Computed values

Calculations on BaC2 (barium carbide) in No. 191 with PET-MAD-S 1.6 (machine-learned potential) yield a volume of 12.4 Å³ per atom.
With PET-OMAD-S (machine-learned potential), we obtain for Ni3Zn2Al in No. 123 a volume of 11.6 Å³ per atom.
With vdW-DF-C09, we obtain for WAsI in No. 6 ((001) plane strained biaxially by -4.5%) a volume of 21.4 Å³ per atom.
With PBE+D3(BJ), we obtain for PbCdSSe in P-6m2 (at 6 GPa) a volume of 27.5 Å³ per atom.
With optB88-vdW, we obtain for Al2PSb in P4/mmm a volume of 21.2 Å³ per atom.
With DFT-PBEsol, we obtain for Ti2PtAg in P4/mmm a volume of 15.6 Å³ per atom.
With DFT-PBE, we obtain for LuFe2Si3 in No. 139 a volume of 14.9 Å³ per atom.
With DFT-PBEsol, we obtain for LiGa3 in No. 221 a volume of 16.2 Å³ per atom.
With rev-vdW-DF2, we obtain for Zn2PBr in No. 187 a volume of 27.9 Å³ per atom.
Calculations on Hf2N2O in No. 139 with DFT-r2SCAN yield a volume of 17.2 Å³ per atom.
Calculations on TaWC2 in No. 25 ((001) plane strained biaxially by -1%) with DFT-r2SCAN yield a volume of 10.8 Å³ per atom.
Calculations on TaCo2 in No. 227 with DFT-r2SCAN (remark: doubtful) yield a volume of 12.8 Å³ per atom. As measured, it has a volume of 12.59 Å³/atom (diffraction).
With PET-OMat-S (machine-learned potential), we obtain for Ruddlesden-Popper Sr2MnO4 a volume of 13.4 Å³ per atom. Experiment gives Sr2MnO4 (I4/mmm) a volume of 12.80 Å³/atom (diffraction).
With PBEsol+D3(BJ), we obtain for CsSrCl3 (cesium strontium chloride) in No. 63 ((100) plane strained biaxially by +0.75%) (remark: doubtful: it relaxed to a cell whose proportions differ from the given one's by over 8%) a volume of 30.3 Å³ per atom.
With DFT-PBEsol, we obtain for KTaS3 in No. 161 a volume of 22.3 Å³ per atom.
Calculations on LiCoNbO4 in No. 95 with DFT-PBEsol yield a volume of 10.7 Å³ per atom.